## CdZn$_2$MgTe$_2$Se$_2$ [No. 6]
evGW0@r2SCAN results
calculated VBM–CBM gap: 1.86 eV

## LuSbSe [No. 139]
r2SCAN-L results
cell volume per atom: 24.5 Å³ per atom

## Al$_6$P$_5$As [No. 115], -1.6% uniaxial strain along [001]
HSE06 hybrid DFT results
calculated VBM–CBM gap: 2.10 eV

## Co2N [Pnnm]
revTPSS results
DOS within ~0.2 eV of E$_F$: 0.867 states/eV per atom

## C3 Ge1 Nb1 Si2 Sn1 [Cm]
r2SCAN meta-GGA results
cell volume per atom: 15.3 Å³ per atom

## KAuTe2 [P4/mbm]
SCAN results
formation enthalpy: -0.66 eV/atom

## Sc$_3$P$_2$Se [No. 71]
MACE-MPA-0 (machine-learned potential) results
min. optical phonon freq. at Γ (imag. as negative): 108.2 cm⁻¹

## PSeBr [No. 160]
rev-vdW-DF2 results
electron effective mass: 0.41 mₑ

## Al$_8$N$_5$P$_3$ [No. 156]
HSE06 hybrid DFT results
formation enthalpy: -0.89 eV/atom

## Ni$_2$MoMgC [No. 123]
PBEsol+SOC results
magnetic moment: 0.26 μ_B/atom

## AgAu [P4/nmm]
WC results
DOS within ~0.2 eV of E$_F$: 0.294 states/eV per atom

## GaMo$_6$Sb [No. 200]
DFT (PBEsol) results
formation enthalpy: -0.07 eV/atom

## TiNbMoGe [P4mm]
DFT (PBEsol) results
single-crystal elastic constant C13: 126.9 GPa
single-crystal elastic constant C33: 322.2 GPa
single-crystal elastic constant C44: 91.30 GPa
intraband plasma frequency ω$_p$ (isotropic average): 4.376 eV
bare in-plane plasma frequency ω$_p$,ab: 4.658 eV
c-axis unscreened plasma energy: 3.750 eV

## WYN$_3$ [No. 161]
rev-vdW-DF2 results
cell volume per atom: 12.1 Å³ per atom

## D022 Ni$_3$Ta [No. 139]
BEEF-vdW results
min. optical phonon freq. at Γ (imag. as negative): 156.4 cm⁻¹

## 1T-TaS2 [P-3m1], +1.2% biaxial strain in the (0001) plane
HSE06+D3(BJ) results
remark: without LO-TO splitting
highest phonon wavenumber at q = 0 (without LO–TO splitting): 397 cm⁻¹
expt.: unstrained TaS2 (2H, P63/mmc): highest zone-centre phonon 400 cm⁻¹ (Raman spectroscopy)

## In$_5$Sb$_3$Te$_3$ [No. 25]
LAK results
remark: doubtful: it includes the strain energy of another functional's geometry
formation enthalpy: -0.38 eV/atom

## CaZn7O8 [P3m1]
rigid-ion Morse (force field) results
cell volume per atom: 12.3 Å³ per atom

## MgCaLi$_2$Br$_5$Cl [No. 1]
PET-MAD-S 1.6+D3(BJ) (machine-learned potential) results
shear modulus (VRH average): 15.10 GPa
Young's modulus E in the Hill approximation: 38.51 GPa
frequency of the highest optical mode at Γ in the computed cell: 296.9 cm⁻¹
ΔE$_{mix}$ vs. R3 Li$_2$CaMgCl$_6$ and R3 Li$_2$CaMgBr$_6$: 0.469 meV/atom
Voigt-Reuss-Hill Poisson ratio ν$_{VRH}$: 0.276
longitudinal sound velocity v$_l$ (polycrystalline): 3.753 km/s

## SrTiPt2Al [I-4m2]
MACE-MPA-0 (machine-learned potential) results
cell volume per atom: 20.6 Å³ per atom

## Zn$_6$Pd$_3$Ta$_2$Zr [No. 44]
vdW-DF-cx results
remark: doubtful: it includes the strain energy of another functional's geometry
formation enthalpy: -0.25 eV/atom

## ordered Sc$_{0.5}$Ga$_{0.5}$N [No. 10]
PET-MAD-S 1.6 (machine-learned potential) results
formation enthalpy: -1.18 eV/atom

## YV2Ge2 [I4/mmm]
HSE12s results
min. optical phonon freq. at Γ (imag. as negative): 140.0 cm⁻¹

## Pb$_2$Sb$_2$O$_4$BrCl [No. 38]
DFT (PBEsol) results
bulk modulus K: 54 GPa

## Zr3C2N [I4/mmm]
DFT (PBEsol) results
ρ(300 K): 14.8 μΩ cm

## GaRu$_3$NbTi [No. 38], -3% uniaxial strain along [001]
HSE06 hybrid DFT results
calculated VBM–CBM gap: 0.00 eV

## β-Sn [I41/amd], +0.5% uniaxial strain along [100]
r2SCAN meta-GGA results
DOS within ~0.2 eV of E$_F$: 0.445 states/eV per atom
mean magnitude of the group velocity on the Fermi surface: 13.20 10⁵ m/s
strain energy per atom: 0.132 meV/atom
longitudinal stress in uniaxial tension (+) or compression (−): 0.326 GPa

## Ir$_5$Fe [No. 65]
optB88-vdW results
magnetic moment: 0.00 μ_B/atom

## ordered Sn$_{0.75}$Si$_{0.25}$O$_2$ [No. 65]
SCAN+rVV10 results
calculated VBM–CBM gap: 2.04 eV

## ordered ZrS$_{1.5}$Se$_{0.5}$ [No. 6]
rVV10 results
electron effective mass: 0.60 mₑ

## FeCu$_2$Br$_4$ [No. 121]
BEEF-vdW results
cell volume per atom: 27.6 Å³ per atom

## SnAg$_2$TeO$_6$ [No. 146]
MACE-MPA-0 (machine-learned potential) results
min. optical phonon freq. at Γ (imag. as negative): 63.19 cm⁻¹